DFT results

We ran r2SCAN on CuNa₃F₅ in C2/c, #15 and found that its cell volume per atom is 12.6 Å3/atom. We ran r2SCAN+U on KCo2F6 in F-43m and found that its calculated minimum direct band gap is 1.84 eV. When Al₂Pt₇Y₃ in R3̄m, #166 is calculated with PBE, the mass per unit volume is 12.67 g cm⁻³, the formation energy ΔEcp relative to the most competing phases is 76 meV/atom, the cohesive energy is 5.94 eV/atom and the N(EF) is 0.55 per eV per atom. When Sn₂AcKO₆ in I4̄2m, #121 (gap: HSE06, wavelength: 589, thickness: 500) is calculated with r2SCAN+rVV10 with independent particles and HSE06's gap, at 589 nm, the refractive index at 589 nm (for photon energies below the direct gap) is 2.00 and the birefringence at 589 nm (if below the direct band gap) is 0.011. When CdMnCl4 in Fdd2 is calculated with a study of an altermagnet's splitting in HSE06 (with r2SCAN+U's k-mesh correction), the average altermagnetic splitting ⟨ΔE⟩ from HSE06 is 0.053 eV. When IrV₂B₆ in P6̄m2, #187 is calculated with PBE, the cell volume per atom is 8.6 Å3/atom. We ran PBE on A-site-ordered perovskite Fe₄Cu₃LaO₁₂ and found that its heat of formation is -1.32 eV/atom. We ran diffusion Monte Carlo on cohesion (with LDA's fixed nodes, against r2SCAN+rVV10) on ClO₂F in P1̄, #2 and found that its DMC correction to the cohesive energy is -0.36 eV/atom. When LiGeP in R3m, #160 is calculated with rev-vdW-DF2, the magnetic moment is 0.00 μB per atom. We ran HSEsol on CuMgAs in Pnma, #62 and found that its heat of formation is -0.49 eV/atom. When WNiRbCl₆ in P312, #149 is calculated with r2SCAN+U+rVV10, the cell volume per atom is 28.0 Å3/atom. When CsH2AsO4 in Fdd2 is calculated with PBEsol, the cell volume per atom is 15.7 Å3/atom. In experiments on CsH2AsO4 (Fdd2), the volume is 15.72 Å³/atom (diffraction). When CrLiF₄ in P2/c, #13 is calculated with PBE, the mass per unit volume is 3.35 g cm⁻³ and the formation energy ΔEcp relative to the most competing phases is 16 meV/atom. We ran r2SCAN on V₄C₃N in Pm3̄m, #221 and found that its heat of formation is -0.70 eV/atom. When WFe₃N₄ in Pm3̄m, #221 is calculated with a learned potential, which relaxed it where DFT didn't, the relaxed volume (MLIP only) is 9.33 Å3/atom, the E_form (relaxed and evaluated with an ML potential) is 0.047 eV/atom and the energy above hull (E_hull) from relaxation with only a machine learning interatomic potential is 221 meV/atom. When K2Pu3O10 in I4/mmm is calculated with r2SCAN, the calculated bandgap is 0.00 eV. When La₅Na₃Sb₆ in R3, #146 is calculated with HSE06, the calculated minimum direct band gap is 0.74 eV. When LaNaSe₂ in R3̄m, #166 is calculated with r2SCAN, the shear modulus μ is 22.1 GPa and the Young's modulus (Y) is 55 GPa. When NiK₂As₂ in Cmcm, #63 is calculated with r2SCAN+rVV10, the energy liberated on incorporation of O₂ is 6.58 eV per molecule and the O₂ uptake by weight in the first reaction step is 4.2 %. We ran r2SCAN+rVV10 on Cd₃K₂Cl₈ in R3̄m, #166 and found that its magnetic moment is 0.00 μB per atom. We ran HSEsol on emplectite (CuBiS₂) and found that its magnetic moment is 0.00 μB per atom. We ran PBE on Y2Rh3Sn5 in Cmc21 and found that its magnetic moment is 0.00 μB per atom. When AuCsCl₄ in I4/mcm, #140 is calculated with PBE, the cell volume per atom is 38.1 Å3/atom. We ran r2SCAN+U on MoCr₃O₈ in P2, #3 and found that its calculated bandgap is 0.08 eV. When LaI₃ in Cmcm, #63 is calculated with G0W0@r2SCAN, before the exciton, the calculated Eg (G0W0, no excitonic correction) is 3.70 eV. We ran r2SCAN on MnNiSr₂O₆ in R3̄m, #166 (remark: the magnetic order is undecided) and found that its largest atomic magnetic moment is 2.39 μ_B, its volume magnetization μ0M is 0.31 T and its energetic preference for ferromagnetism over the lowest-lying alternative ordering is 1 meV per magnetic atom. When Ti10Mo3Al7 in R-3m is calculated with PBE, the heat of formation is -0.34 eV/atom. When ordered PtSe₀.₂₅S₀.₇₅ in P4̄m2, #115 is calculated with r2SCAN+D4, the magnetic moment is 0.00 μB per atom. We ran r2SCAN+rVV10 on TaAgTl₂S₄ in C2/c, #15 and found that its cell volume per atom is 26.7 Å3/atom. In the lab, TaAgTl2S4 (P21/c) shows a volume of 25.83 Å³/atom (diffraction). We ran HSE06 on Cu₂Ba₃S₂F₄ in I4/mmm, #139 and found that its calculated bandgap is 2.85 eV. When ScK₂RbF₆ in Fm3̄m, #225 (element: Rb) is calculated with r2SCAN, initial state alone, the site-averaged Rb 3d5/2 BE (initial-state approximation) is 104.07 eV and the maximum Rb 3d5/2 BE difference between sites (initial-state estimate) is 0.00 eV. We ran r2SCAN+U on NaFeF3 in Pnma and found that its largest atomic magnetic moment is 3.44 μ_B, its volume magnetization μ0M is 0.00 T and its energetic preference for ferromagnetism over the lowest-lying alternative ordering is -25 meV per magnetic atom. Measurements on it find an ordered moment of 4.242 μB (for Fe, powder neutron diffraction).